Computed values

formula, space group, expt., functional, result
In3P2Sb, P3m1, -, DFT-PBEsol, shear modulus (Hill average) 25.60 GPa; Young's modulus (Hill average) 66.56 GPa; elastic constant C11 93.41 GPa; elastic constant C12 38.58 GPa; elastic constant C13 32.39 GPa; elastic constant C33 105.6 GPa
Ni3Y, Pm-3m, "Ni3Y (R-3m): ordered moment 0.057 μB (for Ni, neutron diffraction)", r2SCAN+rVV10, density of states within about 0.2 eV of the Fermi level 0.713 states/eV per atom; mean Fermi velocity 2.769 10⁵ m/s; largest spin moment on one atom 0.214 μB